Calculated properties

We ran r2SCAN shifted to the HSE06 gap on tetragonal Mg<sub>4</sub>NaO<sub>12</sub>V<sub>3</sub> (space group I-42d, No. 122) and found that its refractive index at long wavelengths is 1.95, its electronic permittivity is 3.79, its refractive index at 589 nm is 2.00, its birefringence at long wavelengths is 0.062, its birefringence at 589 nm is 0.068 and its Abbe number is 27.
When monoclinic Cl<sub>2</sub>HLi (space group Cm, No. 8) is calculated with r2SCAN+rVV10 shifted to the HSE06 gap, the refractive index at long wavelengths is 1.60, the electronic permittivity is 2.57, the refractive index at 589 nm is 1.62, the birefringence at long wavelengths is 0.162, the birefringence at 589 nm is 0.172 and the Abbe number is 50.
We ran r2SCAN+rVV10 shifted to the HSE06 gap on orthorhombic ClTeY (space group Pmmn, No. 59) and found that its refractive index at long wavelengths is 2.35, its electronic permittivity is 5.54, its refractive index at 589 nm is 2.58, its birefringence at long wavelengths is 0.384, its birefringence at 589 nm is 0.593 and its onset of direct absorption at 1 per μm is 2.73 eV.
When monoclinic N<sub>4</sub>Na<sub>2</sub>ThU (space group P2/m, No. 10) is calculated with r2SCAN shifted to the HSE06 gap, the refractive index at long wavelengths is 2.50, the electronic permittivity is 6.25, the refractive index at 589 nm is 2.69, the birefringence at long wavelengths is 0.497, the birefringence at 589 nm is 0.594 and the onset of direct absorption at 1 per μm is 2.69 eV.
When rhombohedral F<sub>6</sub>HgNi (space group R-3, No. 148) is calculated with r2SCAN+U shifted to the HSE06 gap, the refractive index at long wavelengths is 1.95, the electronic permittivity is 3.80, the refractive index at 589 nm is 2.07, the birefringence at long wavelengths is 0.035, the birefringence at 589 nm is 0.047 and the Abbe number is 9.8.
When monoclinic CsH<sub>2</sub>O<sub>3</sub>PSe (space group Cm, No. 8) is calculated with r2SCAN shifted to the HSE06 gap, the refractive index at long wavelengths is 1.72, the electronic permittivity is 2.96, the refractive index at 589 nm is 1.75, the birefringence at long wavelengths is 0.141, the birefringence at 589 nm is 0.153 and the Abbe number is 37.
We ran r2SCAN+U shifted to the HSE06 gap on Pb2VO(AsO4)2 (space group P21/c) and found that its refractive index at long wavelengths is 2.06, its electronic permittivity is 4.23, its refractive index at 589 nm is 2.11, its birefringence at long wavelengths is 0.070, its birefringence at 589 nm is 0.078 and its onset of direct absorption at 1 per μm is 4.13 eV.
We ran r2SCAN shifted to the HSE06 gap on NaTi2N3 (space group Cmcm) and found that its refractive index at long wavelengths is 3.13, its electronic permittivity is 9.80, its refractive index at 589 nm is 2.90, its birefringence at long wavelengths is 0.633, its birefringence at 589 nm is 0.879 and its onset of direct absorption at 1 per μm is 0.82 eV.
We ran r2SCAN shifted to the HSE06 gap on Li2MnGeSe4 (space group Pmn21) and found that its refractive index at long wavelengths is 2.30, its electronic permittivity is 5.28, its refractive index at 589 nm is 2.46, its birefringence at long wavelengths is 0.033, its birefringence at 589 nm is 0.063 and its onset of direct absorption at 1 per μm is 2.69 eV.
When rhombohedral O<sub>12</sub>Rb<sub>2</sub>RhTe<sub>3</sub> (space group R-3m, No. 166) is calculated with r2SCAN shifted to the HSE06 gap, the refractive index at long wavelengths is 2.10, the electronic permittivity is 4.43, the refractive index at 589 nm is 1.77, the birefringence at long wavelengths is 0.205, the birefringence at 589 nm is 1.179 and the onset of direct absorption at 1 per μm is 1.83 eV.
We ran r2SCAN shifted to the HSE06 gap on wurtzite-stannite Cu<sub>2</sub>GeS<sub>4</sub>Zn (space group Pmn2<sub>1</sub>, No. 31) and found that its refractive index at long wavelengths is 2.63, its electronic permittivity is 6.93, its refractive index at 589 nm is 2.93, its birefringence at long wavelengths is 0.112, its birefringence at 589 nm is 0.270 and its onset of direct absorption at 1 per μm is 1.92 eV. In experiments on Cu2GeS4Zn (I-4), the refractive index is 2.65 (at 886 nm, variable-angle spectroscopic ellipsometry). In experiments on Cu2GeS4Zn (phase not stated), the electronic permittivity is 6.3 (Sellmeier extrapolation to infinite wavelength, spectroscopic ellipsometry).
When monoclinic F<sub>7</sub>PuRb<sub>2</sub> (space group C2/c, No. 15) is calculated with r2SCAN shifted to the HSE06 gap, the refractive index at long wavelengths is 1.64, the electronic permittivity is 2.71, the refractive index at 589 nm is 1.68, the birefringence at long wavelengths is 0.073, the birefringence at 589 nm is 0.084 and the Abbe number is 21.
When K2CaNpSe4 (space group P2/m) is calculated with r2SCAN+rVV10 shifted to the HSE06 gap, the refractive index at long wavelengths is 2.24, the electronic permittivity is 5.03, the refractive index at 589 nm is 2.44, the birefringence at long wavelengths is 0.178, the birefringence at 589 nm is 0.272 and the onset of direct absorption at 1 per μm is 2.30 eV.
We ran r2SCAN shifted to the HSE06 gap on HfNF (space group P21/c) and found that its refractive index at long wavelengths is 2.23, its electronic permittivity is 4.99, its refractive index at 589 nm is 2.31, its birefringence at long wavelengths is 0.405, its birefringence at 589 nm is 0.473 and its Abbe number is 22.
When orthorhombic AsO<sub>5</sub>VZn (space group Pnma, No. 62) is calculated with r2SCAN shifted to the HSE06 gap, the refractive index at long wavelengths is 1.82, the electronic permittivity is 3.31, the refractive index at 589 nm is 1.85, the birefringence at long wavelengths is 0.078, the birefringence at 589 nm is 0.086 and the Abbe number is 34.
We ran r2SCAN+rVV10 shifted to the HSE06 gap on orthorhombic AsK<sub>3</sub>S<sub>4</sub> (space group Pnma, No. 62) and found that its refractive index at long wavelengths is 1.98, its electronic permittivity is 3.93, its refractive index at 589 nm is 2.06, its birefringence at long wavelengths is 0.034, its birefringence at 589 nm is 0.047 and its Abbe number is 17.
We ran r2SCAN+rVV10 shifted to the HSE06 gap on monoclinic Ag<sub>2</sub>BaS<sub>2</sub>Se<sub>2</sub>Si (space group C2, No. 5) and found that its refractive index at long wavelengths is 2.47, its electronic permittivity is 6.11, its refractive index at 589 nm is 2.64, its birefringence at long wavelengths is 0.154, its birefringence at 589 nm is 0.194 and its onset of direct absorption at 1 per μm is 2.87 eV.
We ran r2SCAN+rVV10 shifted to the HSE06 gap on monoclinic S<sub>3</sub>TiTl<sub>2</sub> (space group P2<sub>1</sub>/m, No. 11) and found that its refractive index at long wavelengths is 3.35, its electronic permittivity is 11.2, its refractive index at 589 nm is 3.97, its birefringence at long wavelengths is 0.136, its birefringence at 589 nm is 0.629 and its onset of direct absorption at 1 per μm is 1.08 eV.
When cubic Fr<sub>2</sub>Te (space group Fm-3m, No. 225) is calculated with r2SCAN+rVV10 shifted to the HSE06 gap, the refractive index at long wavelengths is 1.98, the electronic permittivity is 3.92, the refractive index at 589 nm is 2.13, the onset of direct absorption at 1 per μm is 2.67 eV, the calculated onset above band gap is 0.55 eV and the onset of direct absorption at 10 per μm is 3.28 eV.
We ran r2SCAN+U+rVV10 shifted to the HSE06 gap on triclinic Mn<sub>3</sub>O<sub>10</sub>Zn (space group P1, No. 1) and found that its refractive index at long wavelengths is 2.05, its electronic permittivity is 4.21, its refractive index at 589 nm is 2.14, its birefringence at long wavelengths is 0.320, its birefringence at 589 nm is 0.364 and its Abbe number is 16.
We ran r2SCAN shifted to the HSE06 gap on monoclinic Cs<sub>2</sub>O<sub>5</sub>Ti<sub>2</sub> (space group C2/m, No. 12) and found that its refractive index at long wavelengths is 1.88, its electronic permittivity is 3.53, its refractive index at 589 nm is 1.92, its birefringence at long wavelengths is 0.117, its birefringence at 589 nm is 0.123 and its Abbe number is 34.
When triclinic K<sub>2</sub>LiNp<sub>3</sub>S<sub>8</sub> (space group P1, No. 1) is calculated with r2SCAN+rVV10 shifted to the HSE06 gap, the refractive index at long wavelengths is 2.33, the electronic permittivity is 5.44, the refractive index at 589 nm is 2.41, the birefringence at long wavelengths is 0.430, the birefringence at 589 nm is 0.651 and the onset of direct absorption at 1 per μm is 1.62 eV.
When tetragonal Ca<sub>4</sub>PbSn (space group P4/mmm, No. 123) is calculated with r2SCAN shifted to the HSE06 gap, the refractive index at long wavelengths is 3.22, the electronic permittivity is 10.4, the refractive index at 589 nm is 3.21, the birefringence at long wavelengths is 0.001, the birefringence at 589 nm is 0.091 and the onset of direct absorption at 1 per μm is 1.17 eV.
When hexagonal AlCsHP (space group P6<sub>3</sub>mc, No. 186) is calculated with r2SCAN shifted to the HSE06 gap, the refractive index at long wavelengths is 2.27, the electronic permittivity is 5.13, the refractive index at 589 nm is 2.41, the birefringence at long wavelengths is 0.147, the birefringence at 589 nm is 0.186 and the Abbe number is 11.
We ran r2SCAN+U shifted to the HSE06 gap on MnInCr2O6 (space group P1) and found that its refractive index at long wavelengths is 2.21, its electronic permittivity is 4.87, its refractive index at 589 nm is 2.30, its birefringence at long wavelengths is 0.139, its birefringence at 589 nm is 0.167 and its onset of direct absorption at 1 per μm is 2.64 eV.
When trigonal Br<sub>9</sub>CdCs<sub>3</sub>Pb<sub>2</sub> (space group P-3m1, No. 164) is calculated with r2SCAN shifted to the HSE06 gap + spin-orbit coupling, the refractive index at long wavelengths is 2.05, the electronic permittivity is 4.22, the refractive index at 589 nm is 2.24, the birefringence at long wavelengths is 0.001, the birefringence at 589 nm is 0.008 and the onset of direct absorption at 1 per μm is 2.70 eV.
We ran r2SCAN+U shifted to the HSE06 gap on monoclinic O<sub>9</sub>TiV<sub>3</sub> (space group Cc, No. 9) and found that its refractive index at long wavelengths is 2.26, its electronic permittivity is 5.11, its refractive index at 589 nm is 2.93, its birefringence at long wavelengths is 0.120, its birefringence at 589 nm is 0.613 and its onset of direct absorption at 1 per μm is 1.74 eV.
When monoclinic AlIn<sub>2</sub>S<sub>6</sub>Y (space group C2/c, No. 15) is calculated with r2SCAN+rVV10 shifted to the HSE06 gap, the refractive index at long wavelengths is 2.35, the electronic permittivity is 5.51, the refractive index at 589 nm is 2.48, the birefringence at long wavelengths is 0.078, the birefringence at 589 nm is 0.098 and the Abbe number is 13.
When monoclinic AuBr<sub>3</sub>Cl<sub>2</sub>Rb<sub>6</sub> (space group C2/m, No. 12) is calculated with r2SCAN+rVV10 shifted to the HSE06 gap, the refractive index at long wavelengths is 1.69, the electronic permittivity is 2.85, the refractive index at 589 nm is 1.74, the birefringence at long wavelengths is 0.007, the birefringence at 589 nm is 0.013 and the Abbe number is 20.
When orthorhombic Mn<sub>2</sub>SiO<sub>3</sub>(OH)<sub>2</sub>·H<sub>2</sub>O (space group Pca2<sub>1</sub>, No. 29) is calculated with r2SCAN+U+rVV10 shifted to the HSE06 gap, the refractive index at long wavelengths is 1.67, the electronic permittivity is 2.80, the refractive index at 589 nm is 1.69, the birefringence at long wavelengths is 0.005, the birefringence at 589 nm is 0.003 and the Abbe number is 55. In the lab, Mn2SiO3(OH)2·H2O (Pca21) shows a refractive index of 1.681 (nchwaningite, at 589 nm, least principal value).
We ran r2SCAN+U shifted to the HSE06 gap on triclinic Ag<sub>4</sub>NiO<sub>6</sub>Te (space group P-1, No. 2) and found that its refractive index at long wavelengths is 2.26, its electronic permittivity is 5.11, its refractive index at 589 nm is 2.40, its birefringence at long wavelengths is 0.028, its birefringence at 589 nm is 0.053 and its onset of direct absorption at 1 per μm is 2.34 eV.
We ran r2SCAN+rVV10 shifted to the HSE06 gap on Ca2GaGeP (space group P21/m) and found that its refractive index at long wavelengths is 3.63, its electronic permittivity is 13.2, its refractive index at 589 nm is 3.83, its birefringence at long wavelengths is 0.888, its birefringence at 589 nm is 0.932 and its onset of direct absorption at 1 per μm is 1.24 eV.